PBEsol predicts that wurtzite gallium arsenide in No. 186 has an average volume per atom of 22.7 A^3/atom. In experiments on GaAs (F-43m), the volume is 22.59 Å³/atom (diffraction).
PET-OMat-S (machine-learned potential) gives O2 Se1 Te1 in No. 123 an average volume per atom of 21.8 A^3/atom.